Compound & Space group & Case & Method & Remark & Result & measured \\
\hline
SnPt$_{2}$STe$_{4}$Se & Cm, #8 & - & DFT-PBEsol & - & elastic Debye temperature 194.9 K & - \\
Mn$_{2}$PtPd & Pmmm, #47 & (110) slab, t$_{film}$ = 4.4 Å & PBEsol+SOC & not the ground state & density of states within about 0.2 eV of the Fermi level 0.455 states/eV per atom; largest spin moment on one atom 3.943 μB; largest orbital moment on one atom, in size 0.062 μB & - \\
CdZn$_{2}$SSe$_{2}$ & I$\bar{4}$m2, #119 & (100) slab, t$_{film}$ = 10.0 Å & r²SCAN+D4 & - & surface energy 0.51 J/m² & - \\
MgRh$_{2}$Ga$_{4}$ & P4$_{2}$/mnm, #136 & neutral Ga vacancy, 28-atom supercell & DFT-r2SCAN & - & density of states within about 0.4 eV of the Fermi level 0.363 states/eV per atom & - \\
K$_{2}$HF & R$\bar{3}$m, #166 & - & mBEEF & - & theoretical smallest direct gap 5.080 eV & - \\
MgNbPt$_{2}$ & P4/mmm, #123 & (110) slab, t$_{film}$ = 10.1 Å & optB88-vdW & - & density of states within about 0.2 eV of the Fermi level 0.611 states/eV per atom & - \\
LaTlI & - & neutral I antisite on the Tl site in a sheet, 24-atom host supercell, chemical potentials taken from the elemental phases & DFT-r2SCAN & doubtful & formation energy 0.74 eV & - \\
strontium tin oxide & Imma, #74 & substitutional Hf impurity at the Sr site, 1 of 8 replaced & optB88-vdW & - & theoretical widest gap near the Fermi level 1.559 eV; theoretical gap between filled and empty levels 0.000 eV & undoped SrSnO3 (Pnma): optical gap = 4.1 eV (roughly, an indirect gap, at an unstated temperature) \\
Mg$_{4}$In$_{2}$N & I4$_{1}$/amd, #141 & - & HISS & - & density of states within about 0.4 eV of the Fermi level 0.126 states/eV per atom & - \\
NbS2F2 & P-1 & - & SG4 & doubtful & mean electron effective mass 2.52 electron masses & - \\
Mg$_{4}$AlSn & P4/mmm, #123 & neutral H interstitial, 24-atom supercell & optB88-vdW & - & density of states within about 0.4 eV of the Fermi level 0.301 states/eV per atom & - \\
Cd$_{4}$Hg$_{3}$Te$_{7}$ & R3m, #160 & substitutional Mg impurity at the Cd site (site 3 of 4), 1 of 12 replaced & GAM & doubtful: it includes the strain energy of another functional's geometry & substitution energy -0.14 eV & - \\
HfZr$_{2}$Ru$_{3}$ & P$\bar{3}$m1, #164 & - & PET-MAD-S 1.6 (machine-learned potential) & - & formation energy -0.78 eV per atom & - \\
Ag$_{10}$CuAu$_{3}$ & Pm, #6 & - & PET-OMat-S (machine-learned potential) & - & volume 17.5 Å³ per atom & - \\
1T-HfTe2 & P-3m1 & Mg substituting for Hf, 1 in 9 & r²SCAN+rVV10 & - & substitution energy 1.68 eV & - \\
MgPd$_{2}$ & Pnma, #62 & (100) slab, t$_{film}$ = 10.9 Å & DFT-HSE06 & doubtful: it includes the strain energy of another functional's geometry & surface energy 1.40 J/m² & - \\
Sr2Cu3Ga4Ge & P-4m2 & Sn substituting for Ge, 1 in 4 & WC & doubtful: it includes the strain energy of another functional's geometry & substitution energy 0.10 eV & - \\
Sc$_{4}$PtIn$_{3}$ & P4/mmm, #123 & (110) slab, t$_{film}$ = 4.6 Å & DFT-PBEsol & - & surface energy 1.13 J/m² & - \\
PdNi$_{4}$S$_{8}$ & F$\bar{4}$3m, #216 & - & DFT-r2SCAN & - & density of states within about 0.4 eV of the Fermi level 0.434 states/eV per atom & - \\
Cu$_{7}$Ge & Immm, #71 & - & DFT-r2SCAN & - & density of states within about 0.4 eV of the Fermi level 0.275 states/eV per atom & - \\
ordered Mg$_{0.5}$Zn$_{0.5}$S$_{0.75}$Te$_{0.25}$ & Cm, #8 & substitutional Al impurity at the Mg site (next to 2 S and 2 Te), 25% Al doping & r²SCAN+D3(BJ) & - & theoretical widest gap near the Fermi level 2.209 eV; theoretical gap between filled and empty levels 0.000 eV & - \\
C15 ScIr2 & Fd-3m & neutral Sc vacancy, 24-atom cell, Ir-rich & DFT-PBEsol & - & formation energy 2.03 eV & - \\
SmTlS$_{2}$ & R$\bar{3}$m, #166 & - & MGGAC & - & net magnetic moment 1.26 μB per atom & - \\
SrIrZnSn & R3m, #160 & - & mBEEF & doubtful: it includes the strain energy of another functional's geometry & formation energy -0.43 eV per atom & - \\
MgNbCo2 & - & (110) film, about 9 Å thick, with Ni for the outermost Co & DFT-PBEsol & - & mean distance to the nearest neighbour 2.479 Å; height between the outermost atoms 6.732 Å; distance from a replaced site to the nearest atom of the rest of the film 2.422 Å & - \\
bismuth(III) bromide & R$\bar{3}$, #148 & - & DFT (LDA) & - & elastic constant C44 10.26 GPa; Poisson's ratio (Hill average) 0.303 & - \\
WRh$_{7}$ & Fm$\bar{3}$m, #225 & neutral W antisite on the Rh site (next to 12 Rh), 32-atom supercell & DFT-PBEsol & - & density of states within about 0.4 eV of the Fermi level 1.002 states/eV per atom & - \\
Nb$_{2}$TiSiC$_{4}$ & P3m1, #156 & neutral C vacancy (next to 4 Nb), 32-atom host supercell, chemical potentials taken from the elemental phases & DFT-PBEsol & - & formation energy 0.38 eV & - \\
cotunnite plumbous chloride & Pnma, #62 & (001) slab, t$_{film}$ = 5.0 Å & GW (G0W0 from r²SCAN) & - & theoretical smallest direct gap 5.043 eV & bulk PbCl2 (orthorhombic, Pnma): band gap = 4.88 eV (298 K) \\
Pd$_{3}$In & Pm$\bar{3}$m, #221 & (311) slab, t$_{film}$ = 7.2 Å & DFT-PBEsol & - & work function 4.66 eV & - \\
BaSr$_{4}$Ca$_{8}$ & C2/m, #12 & (001) slab, t$_{film}$ = 16.4 Å & DFT-HSE06 & - & work function 2.54 eV & - \\
HfZrNb2Sn2 & I4mm & neutral Hf vacancy, 30-atom cell, from the pure elements & N12 & doubtful: it includes the strain energy of another functional's geometry & formation energy 3.30 eV & - \\